Computed values

C6H2B2Cl2O4 (space group P-1, No. 2), at 2 GPa
functional: evGW@r2SCAN
computed band gap: 6.04 eV

VAu2 (space group Cmcm, No. 63), (001) in-plane biaxial strain of -1%
functional: PBEsol+DMFT
largest lasting moment of a d shell in the paramagnet: 2.188 μB
largest instantaneous moment of a d shell: 2.718 μB

Ni2CoAl4 (space group P4/mmm, No. 123)
functional: r2SCAN
formation energy: -0.57 eV/atom

PbGe2H6 (space group C2/m, No. 12)
functional: HSE06
computed smallest direct gap: 0.996 eV

TlAgMnSnI6 (space group R3)
functional: LDA
formation energy: -0.59 eV/atom

La3In3ZrTe8 (space group R-3m), on the lattice of Y3In3ZrTe8
functional: r2SCAN
mean distance to the nearest neighbour: 3.086 Å
mean distance from the La site to its 6 nearest neighbours: 3.176 Å

CoPt3 (space group I4/mmm, No. 139)
functional: PBEsol
density of states within about 0.2 eV of the Fermi level: 1.282 states/eV per atom
mean Fermi velocity: 3.201 10⁵ m/s
spin polarisation near the Fermi level: -19.81 %
shear modulus (Hill average): 103.3 GPa
Young's modulus (Hill average): 274.4 GPa
elastic constant C11: 361.1 GPa

ReMo2PtTe8 (space group P2/m, No. 10)
functional: LDA
remark: doubtful: it includes the strain energy of another functional's geometry
formation energy: 0.00 eV/atom

Ta2TiWCo8 (space group P-4m2, No. 115), at 2 GPa
functional: PBEsol
reflectance at 589 nm: 62.84 %
refractive index at 589 nm: 2.755
extinction coefficient at 589 nm: 3.945
refractive index at 193 nm: 1.222
extinction coefficient at 193 nm: 2.526

BaCuSO (space group Pmmm, No. 47), [001] axis strained uniaxially by -0.75%
functional: HSE03+SOC
computed band gap: 0.00 eV

Fr2NiF6 (space group Fm-3m, No. 225)
functional: PBEsol
hole mass (harmonic mean over directions): 3.020 m_e
shear modulus (Hill average): 6.79 GPa
Young's modulus (Hill average): 18.22 GPa
elastic constant C11: 28.16 GPa
elastic constant C12: 14.53 GPa

Sc5Ag4Tl (space group P4/mmm, No. 123)
functional: LDA
volume: 19.3 Å³/atom

Ga3Al5As3Sb5 (space group R3m)
functional: r2SCAN0+SOC
computed band gap: 1.03 eV

PbTaNO2 (space group P4/mmm, No. 123)
functional: r2SCAN
hole mass (harmonic mean over directions): 0.339 m_e
shear modulus (Hill average): 118.9 GPa
Young's modulus (Hill average): 301.7 GPa
elastic constant C11: 416.0 GPa
elastic constant C12: 117.7 GPa

Ti3Al (space group P63/mmc), -2.4% biaxial strain in the (10-10) plane
functional: EAM (force field)
volume: 16.7 Å³/atom
experiment: unstrained Ti3Al (P63/mmc): volume = 16.72 Å³/atom (300 K, diffraction)

Sc2In3Al2N7 (space group I4mm, No. 107)
functional: PBEsol
volume: 11.1 Å³/atom

TiNiZn5 (space group P4/mmm, No. 123), (001) in-plane biaxial strain of +1.6%
functional: r2SCAN
strain normal to the (001) plane: -2.357 %

Mn4GaC2As (space group P-6m2, No. 187), at 1.5 GPa
functional: PBEsol+DMFT
largest lasting moment of a d shell in the paramagnet: 1.618 μB
largest instantaneous moment of a d shell: 2.437 μB

Mg2PbSe2Te (space group Cmc21, No. 36), at the lattice parameters of Mg2CdSe2Te
functional: r2SCAN
hole mass (harmonic mean over directions): 0.801 m_e

Ta2Ru2Al (space group P4/mbm, No. 127)
functional: LDA
density of states within about 0.2 eV of the Fermi level: 0.725 states/eV per atom

TiPtPb (space group F-43m)
functional: r2SCAN
Poisson's ratio (Hill average): 0.344
longitudinal speed of sound in a polycrystal: 4.071 km/s
transverse speed of sound in a polycrystal: 1.983 km/s
elastic Debye temperature: 241.1 K

LiAg2TaSe4 (space group P-42m, No. 111)
functional: r2SCAN
computed smallest direct gap: 1.872 eV

Y4Sb3Bi (space group P2/c, No. 13)
functional: PET-OMat-S (machine-learned potential)
transverse speed of sound in a polycrystal: 2.163 km/s
elastic Debye temperature: 229.8 K

K3Ag2AuAs2 (space group P21/m, No. 11)
functional: vdW-DF2
remark: doubtful: it includes the strain energy of another functional's geometry
energy relative to the C2/m order: 3.800 meV/atom

paramontroseite vanadium dioxide, (010) in-plane biaxial strain of -0.8%
functional: PBEsol
volume: 10.3 Å³/atom
experiment: unstrained VO2 (Pnma): volume = 11.21 Å³/atom (diffraction)

copper(II) oxide (space group Cmce, No. 64)
functional: PBEsol
density of states within about 0.4 eV of the Fermi level: 0.738 states/eV per atom

RuZrNbN2 (space group R3m, No. 160), uniaxially strained by -3% along [0001], zero transverse strain
functional: r2SCAN
density of states within about 0.2 eV of the Fermi level: 0.570 states/eV per atom
energy relative to the unstrained cell: 15.89 meV/atom
uniaxial stress, positive in tension: -13.63 GPa

high-temperature hexagonal barium monoaluminate, (0001) in-plane biaxial strain of -1.2%
functional: r2SCAN
computed band gap: 4.64 eV
experiment: unstrained BaAl2O4 (P63): band gap = 5.8 eV (approximate)

Cs2RbAsF6 (space group Fm-3m, No. 225)
functional: vdW-DF3-opt1
bulk modulus: 37 GPa

PtCu6In (space group P-6m2), at 7.5 GPa
functional: PBEsol
computed band gap: 0.00 eV

Cs3MnO4 (space group I-42m, No. 121)
functional: MACE-MPA-0+D3(BJ) (machine-learned potential)
volume: 23.5 Å³/atom

Y2CuAgO4 (space group P-6m2)
functional: PBEsol
remark: doubtful
hole mass (harmonic mean over directions): 4.637 m_e